| Compound | Symmetry | System | Method | Remark | Result | observed |
|---|---|---|---|---|---|---|
| HfNF | Pbcm | - | r2SCAN | - | K0 148 GPa | - |
| Na3TaBr2F6 | P-1 | - | r²SCAN+rVV10 | - | ρ 3.80 g/cm3; formation energy with respect to competing phases 24 meV per atom; cohesive energy (E_coh) 4.57 eV/atom | - |
| ScPtSn | P-62m | - | r2SCAN | - | calculated band-gap energy 0.00 eV | - |
| F6MgPd | R-3 | - | r2SCAN | - | STH binding energy 0.57 eV; hole polaron level depth (ε_pol − E_VBM) 1.39 eV | - |
| (001)-oriented orthorhombic silver(I) sulfate surface | Fddd | - | learned potential, on a structure that it relaxed and DFT didn't | - | E_ads(CO) from MLIP relaxation -0.48 eV | - |
| Ba2HSb | R-3m | - | r²SCAN+rVV10 | - | magnetization M 0.00 Bohr magnetons per atom | - |
| MgO: MgO with 2 B and 1 N added, and 1 Mg and 1 O removed, in charge state +1, structure a866ce | - | - | Our DFT code (PBEsol) | - | energy difference ΔE with respect to the starting configuration -5.09 eV | - |
| Heusler LaAu2In | Fm-3m | (100) surface | PBE | - | γ_surf 0.87 J/m² | - |
| NaAlSi | P4/nmm | - | r²SCAN+rVV10 | - | magnetization M 0.00 Bohr magnetons per atom | - |
| Cu2Mg3Sb3 | Imm2 | - | r2SCAN | - | formation energy from the elements -0.34 eV/atom | - |
| cesium hexafluorostannate(IV) | P-3m1 | - | r2SCAN | - | calculated band-gap energy 6.65 eV | - |
| InPt2Sc2 | P4/mbm | - | r2SCAN | - | ρ 10.38 g/cm3; formation energy with respect to competing phases 1 meV per atom; cohesive energy (E_coh) 5.51 eV/atom; density of states at the Fermi level 0.51 per eV per atom | - |
| AuBaSi | Pmmm | - | r2SCAN | - | ρ 7.32 g/cm3; formation energy with respect to competing phases 60 meV per atom; cohesive energy (E_coh) 4.03 eV/atom; density of states at the Fermi level 0.75 per eV per atom | - |
| Pd3Rb2Sb | R-3m | - | r2SCAN | - | formation energy from the elements -0.26 eV/atom | - |
| BST 50/50 | R3m | - | r2SCAN | - | average volume per atom 12.5 Å³/atom | - |
| H3C–Si(O)(O)–CH2–Si–H dimers at +0.5% strain | - | - | VASP (PBE, half hole) | - | ΔBE(Si 2p, left atom) 2.94 eV; shift in 2p binding energy of the Si atom on the right 0.70 eV | - |
| Al4CsPt4 | I4/m | - | r2SCAN | - | ρ 9.30 g/cm3; formation energy with respect to competing phases 208 meV per atom; cohesive energy (E_coh) 4.98 eV/atom; density of states at the Fermi level 0.38 per eV per atom | - |
| thorium(IV) selenide | Pnma | - | r²SCAN+rVV10 | - | average volume per atom 25.4 Å³/atom | volume 25.41 Å³/atom (diffraction) |
| Br2O7Si4 | C2 | - | r2SCAN | - | ρ 2.38 g/cm3; formation energy with respect to competing phases 15 meV per atom; cohesive energy (E_coh) 5.77 eV/atom | - |
| Ru3Pd overlayer on Ru(0001) (150 °C, 100 Pa) | - | - | Our DFT code (PBE) | counted from water less hydrogen | energy of adsorbed oxygen -0.34 eV | - |
| (211)-oriented Ac2AgAu surface | Fm-3m | - | PBE | - | γ_surf 0.68 J/m² | - |
| structure with chemical formula SiH3F | - | - | Our DFT code (PBE-D3) | - | U_latt 31.3 kJ mol⁻¹; molar volume Vm 38.3 cm³/mol; ρ 1.31 g/cm3 | - |
| (21-31)-oriented HfTi2 surface | P6/mmm | - | r2SCAN | - | γ_surf 2.18 J/m² | - |
| (11-21)-oriented GaMgY surface | P-62m | - | PBE | - | γ_surf 1.10 J/m² | - |